Calculated properties

Hf2 Re1 Rh1 (P4/mmm) by r2SCAN meta-GGA => formation energy -0.79 eV per atom
Ni6 Pd2 Sb1 Sn3 (Pmm2) by GGA-PBEsol => lattice constant a 4.300 Å, lattice constant b 5.055 Å, lattice constant c 8.739 Å, density 9.117 g/cm³, mean distance to the nearest neighbour 2.539 Å
Nb3 Ta8 (C2/m), -2% biaxial strain in the (001) plane by r2SCAN meta-GGA => lattice constant a 15.23 Å, lattice constant b 4.569 Å, lattice constant c 5.618 Å, density 14.67 g/cm³, mean distance to the nearest neighbour 2.813 Å, shortest distance from Nb to its first shell of neighbours 2.801 Å
Sn1 U1 (R-3m) by r2SCAN meta-GGA => volume 23.8 Å³ per atom
Mn1 Mo2 Ti1 V4 (Pmmn), -2.4% biaxial strain in the (001) plane, other dimensions held by SevenNet-l3i5 (machine-learned potential) => energy relative to the unstrained cell 22.03 meV/atom, mean in-plane stress, positive in tension -11.06 GPa
Fe6 Ni1 Pt1 (Fm-3m) by GGA-PBEsol => lattice constant a 7.229 Å, density 10.35 g/cm³, mean distance to the nearest neighbour 2.556 Å, shortest distance from Ni to its first shell of neighbours 2.556 Å, longest distance from Ni to its first shell of neighbours 2.556 Å
Fe1 Si1 (P2₁/c), +1.6% uniaxial strain along [100], other dimensions held by PBEsol+DMFT => largest lasting moment of a d shell in the paramagnet 0.454 μB, largest instantaneous moment of a d shell 1.694 μB, mass enhancement of the quasiparticles 1.583
Nb1 Os3 (Pm-3m) by PET-OMat-S (machine-learned potential) => longitudinal speed of sound in a polycrystal 5.280 km/s, transverse speed of sound in a polycrystal 2.917 km/s, elastic Debye temperature 390.1 K
Hf4 In1 Pd5 (P4/mmm) by BLYP => calculated band gap 0.00 eV
C₄H₈N₂OS (P2₁/c), at 4 GPa by sX-LDA => volume 7.5 Å³ per atom [experiment: C4H8N2OS (P21/c) at ambient pressure: volume = 10.29 Å³/atom (298 K, diffraction)]
Zr4Co4AlIn (C2/m) by r2SCAN meta-GGA => density 7.507 g/cm³, mean distance to the nearest neighbour 2.508 Å, lattice constant a 8.509 Å, lattice constant b 5.281 Å, lattice constant c 8.374 Å, β of the conventional cell 119.2 °
Cd1 Cs4 Ge2 Zn1 (C2/m) by GGA-PBEsol (remark: doubtful: the gap is so narrow that the bands may be inverted) => hole mass (harmonic mean over directions) 0.418 m_e